Simulation summary

According to rev-vdW-DF2, GeGa$_{2}$Te$_{4}$ in R$\bar{3}$m (uniaxial [0001] strain of +3%) has an a of 4.073 angstrom, a lattice parameter c of 40.29 angstrom, a ρ$_{calc}$ of 6.218 g/cm³, a mean nearest-neighbor separation of 2.812 angstrom, a shortest Ga–neighbor distance in the first coordination shell of 2.736 angstrom and a distance from Ga to its farthest first-shell neighbor of 3.075 angstrom.

At the DFT (PBE) level, WO$_{3}$ in Pm$\bar{3}$m shows an a of 3.834 angstrom, a ρ$_{calc}$ of 6.829 g/cm³ and a mean nearest-neighbor separation of 1.917 angstrom. In experiments on it, a = 3.772 Å (powder). In experiments on WO3 (P21/c), the density is 7.16 g/cm³ (specific gravity).

According to DFT (PBEsol), ZnNaAs in P4/nmm (+0.75% (001) biaxial strain) has an a of 4.155 angstrom, a lattice parameter c of 7.013 angstrom, a ρ$_{calc}$ of 4.479 g/cm³, a mean nearest-neighbor separation of 2.728 angstrom, a shortest As–neighbor distance in the first coordination shell of 2.576 angstrom and a distance from As to its farthest first-shell neighbor of 2.576 angstrom. When unstrained ZnNaAs (C38, P4/nmm) is measured, a = 4.176, c = 7.088 Å.

At the r2SCAN meta-GGA level, In$_{4}$SbAs$_{3}$ in P$\bar{4}$3m shows an a of 6.226 angstrom, a ρ$_{calc}$ of 5.544 g/cm³ and a mean nearest-neighbor separation of 2.682 angstrom.

According to DFT (PBEsol), hexagonal La2O3 in P-3m1 (-3% biaxial strain in the (11-20) plane) has an a of 3.849 angstrom, a lattice parameter c of 5.855 angstrom, a ρ$_{calc}$ of 6.993 g/cm³, a mean nearest-neighbor separation of 2.386 angstrom, a shortest La–neighbor distance in the first coordination shell of 2.340 angstrom and a distance from La to its farthest first-shell neighbor of 2.714 angstrom. Measurements on La2O3 (P-3m1 lanthanum oxide) find a = 3.937, c = 6.132 Å (powder XRD). Measurements on unstrained La2O3 (P-3m1) find a density of 6.51 g/cm³ (theoretical full density).

According to DFT (PBE), NiLuGe$_{2}$ in Immm has an a of 4.118 angstrom, a cell length b of 8.458 angstrom and a lattice parameter c of 15.82 angstrom. As measured, it has a = 4.092, b = 8.418, c = 15.742 Å (293 K, diffraction, on the paper's own axes).

At the rev-vdW-DF2 level, Pb$_{8}$C$_{7}$Ge in P3m1 (at a pressure of 4 GPa) shows an a of 3.722 angstrom, a lattice parameter c of 25.77 angstrom, a ρ$_{calc}$ of 9.743 g/cm³, a mean nearest-neighbor separation of 2.306 angstrom, a shortest Ge–neighbor distance in the first coordination shell of 2.745 angstrom and a distance from Ge to its farthest first-shell neighbor of 2.801 angstrom.

At the DFT (PBEsol) level, rhombohedral Ni$_{7}$La$_{2}$ shows an a of 4.951 angstrom, a lattice parameter c of 36.34 angstrom, a ρ$_{calc}$ of 8.893 g/cm³, a mean nearest-neighbor separation of 2.528 angstrom, a shortest Ni–neighbor distance in the first coordination shell of 2.424 angstrom and a distance from Ni to its farthest first-shell neighbor of 2.831 angstrom. When Ni7La2 (Ce2Ni7 type, P63/mmc) is measured, the density is 8.36 g/cm³ (X-ray density, X-ray powder diffraction).